* Pd₂Pt₃Ni₂ in I4mm: EAM (force field) shear modulus (VRH average) 58.61 GPa, VRH Young's modulus 161.2 GPa, elastic stiffness constant C11 312.8 GPa, elastic stiffness constant C12 163.7 GPa, elastic stiffness constant C13 192.2 GPa, elastic stiffness constant C33 229.6 GPa
* PdNi₆Co₃Sn₂ in P-3m1: SevenNet-l3i5 (machine-learned potential) (remark: without LO-TO splitting) maximum zone-center phonon frequency (no LO-TO splitting) 230 cm⁻¹
* Li₄SnS₄ in I-42m: TASK (remark: doubtful) harmonic mean of the directional hole effective masses 0.933 m₀
* TiFe₃In₂ in P4/mmm: PBEsol+DMFT calculated energy gap 0.00 eV
* Ca₃ZnTaNbO₉ in P3m1: MACE-MPA-0 (machine-learned potential) ΔE_f -2.81 eV per atom
* TaAs₂ in C2/m, -1% biaxial strain in the (001) plane: r²SCAN lattice constant a 9.274 Å, b 3.388 Å, unit-cell edge length c 7.809 Å, density ρ 10.27 g/cm3, average nearest-neighbor distance 2.588 Å, minimum first-shell distance around Ta 2.659 Å; vs experiment: TaAs2 (monoclinic NbAs2-type, C2/m): a = 9.338, b = 3.385, c = 7.757 Å (single crystal, 300 K, single-crystal X-ray diffraction, on the paper's own axes); unstrained TaAs2 (NbAs2 type, C2/m): density = 10.34 g/cm³ (X-ray density, X-ray diffraction)
* PtAlIn in P4/nmm: rev-vdW-DF2 D(E) averaged from about 0.2 eV below to about 0.2 eV above E_F 0.389 states/eV per atom
* PdAgZnAl in P4/nmm: HSE calculated energy gap 0.00 eV
* Ba₄Co₂AuZn in P-6m2, on the lattice of Ba4Rh2AuZn: HSE magnetic moment per atom 0.44 μ_B/atom
* Bi₄SSeTe₄ in Cm: r²SCAN+D3(BJ) harmonic mean of the directional hole effective masses 0.283 m₀
* IrNi₄ in I4/mmm: TASK D(E) averaged from about 0.2 eV below to about 0.2 eV above E_F 1.319 states/eV per atom, degree of spin polarisation around E_F -62.85 %, largest on-site spin moment 0.779 Bohr magnetons
* NaAg2AlCl6 in R3: HSE calculated energy gap 4.30 eV
* LaYBiO₂ in P4/mmm: r²SCAN D(E) averaged from about 0.2 eV below to about 0.2 eV above E_F 0.134 states/eV per atom
* C₂H₆N₁₀O₂ in P-1, at 4.5 GPa: G0W0+BSE binding energy E_b of the lowest-energy direct exciton 1.279 eV, energy of the lowest optically active exciton 4.969 eV, n at 589 nm including e–h interaction 1.854
* Nb₃TeSe in Cmcm: OFR2 (remark: doubtful: it includes the strain energy of another functional's geometry) ΔE_f -0.53 eV per atom
* MnCu₂ in Pnma, on the lattice of MnPt2: GGA-PBEsol average nearest-neighbor distance 2.700 Å, avg. NN distance at the Cu site (12 neighbors) 2.725 Å